First-principles data

Experiment gives CaTe (Fm-3m) a volume of 31.93 Å³/atom (diffraction). When rock-salt CaTe is calculated with PBE+SOC, the volume is 32.9 Å³ per atom.

We ran r²SCAN on Zn2STe in P3m1 and found that its volume is 23.7 Å³ per atom.